Crystal  Space group  Case  Theory  Result  measured
rhombohedral WTeO6 (10-10) surface  R-3, no. 148  7.3 Å slab  r2SCAN  electron affinity (EA) 6.81 eV  -
ZnTe (zinc telluride)  -  (110) facet, 17.5 Å slab  PBEsol  ionization potential (IP) 5.17 eV  ionisation energy = 5.75 eV ((110) face)